First-principles data

Pb2Zn3SeTe4 (I4mm) | DFT (r2SCAN) | unit-cell parameter a 4.352 Å | unit cell dimension c 29.78 Å | mass density 7.066 g cm⁻³ | mean distance to the closest neighbouring atom 2.756 Å
TiSiGe (Fdd2), +1% uniaxial strain along [100] | DFT (r2SCAN) | unit-cell parameter a 4.960 Å | lattice constant b 8.619 Å | unit cell dimension c 8.424 Å | mass density 5.482 g cm⁻³ | mean distance to the closest neighbouring atom 2.580 Å | minimum first-shell distance around Si 2.580 Å
TlVF8 (Amm2), +1% [001] uniaxial strain | hybrid DFT (HSE06) | unit-cell parameter a 7.023 Å | lattice constant b 6.209 Å | unit cell dimension c 6.275 Å | mass density 4.944 g cm⁻³ | mean distance to the closest neighbouring atom 1.900 Å | minimum first-shell distance around V 1.703 Å
C4H6O (C2/c) | r²SCAN+D3(BJ) (remark: doubtful: two programs disagree under rVV10) | unit-cell parameter a 14.63 Å | unit cell dimension c 8.415 Å; vs experimental value: a = 15.502, b = 9.066, c = 8.653 Å (single crystal, 200 K, single-crystal X-ray diffraction, on the paper's own axes)
PtPdHgIn (Pmmm), at 4 GPa | DFT (r2SCAN) | unit-cell parameter a 3.777 Å | lattice constant b 4.242 Å | unit cell dimension c 4.290 Å | mass density 14.90 g cm⁻³ | mean distance to the closest neighbouring atom 2.840 Å | minimum first-shell distance around Pt 2.840 Å
Ge3SeTe2 (Immm) | DFT (r2SCAN) | unit-cell parameter a 4.138 Å | lattice constant b 5.870 Å | unit cell dimension c 12.39 Å | mass density 6.090 g cm⁻³ | mean distance to the closest neighbouring atom 2.890 Å
C28H22O2S4 (P21/c), at 2 GPa | r²SCAN+D3(BJ) | unit-cell parameter a 10.22 Å | mass density 1.633 g cm⁻³ | mean distance to the closest neighbouring atom 1.190 Å | minimum first-shell distance around C 1.077 Å | distance from C to its farthest first-shell neighbor 1.436 Å | ΔV/V0 -10.64 %; vs experimental value: C28H22O2S4 (P21/c): a = 10.771, b = 5.514, c = 20.877 Å (single crystal, 293 K, single-crystal X-ray diffraction, on the paper's own axes)
dinitrogen oxide (N2O) (Pnma), at 2 GPa | HSE06+D3 | unit-cell parameter a 5.782 Å | lattice constant b 5.369 Å | unit cell dimension c 5.220 Å | mass density 1.804 g cm⁻³ | mean distance to the closest neighbouring atom 1.144 Å | minimum first-shell distance around O 1.186 Å; vs experimental value: N2O (solid, Pa-3) at ambient pressure: density = 1.605 g/cm³ (78 K)
Rb2SCl4Br2 (I4/mmm) | hybrid DFT (HSE06) | unit-cell parameter a 7.307 Å | unit cell dimension c 10.15 Å | mass density 3.091 g cm⁻³ | mean distance to the closest neighbouring atom 2.638 Å
cubic CsPbBr3 (Pm-3m) | DFT-PBEsol | unit-cell parameter a 5.866 Å | mass density 4.770 g cm⁻³ | mean distance to the closest neighbouring atom 3.176 Å | smallest separation between any lead atom and another atom 2.933 Å; vs experimental value: a = 5.874 Å (perovskite, high-temperature form); CsPbBr3 (orthorhombic, Pnma): density = 4.87 g/cm³ (300 K)
C6H8O4 (P1), at 4 GPa | r²SCAN+D3(BJ) | unit-cell parameter a 4.170 Å | lattice constant b 4.192 Å | unit cell dimension c 7.721 Å | mass density 1.810 g cm⁻³ | mean distance to the closest neighbouring atom 1.092 Å
SnGeSi4N8 (Pm) | DFT (r2SCAN) | unit-cell parameter a 7.825 Å | lattice constant b 3.014 Å | unit cell dimension c 7.909 Å | mass density 4.243 g cm⁻³ | mean distance to the closest neighbouring atom 1.758 Å | conventional unit-cell parameter β 119.3 °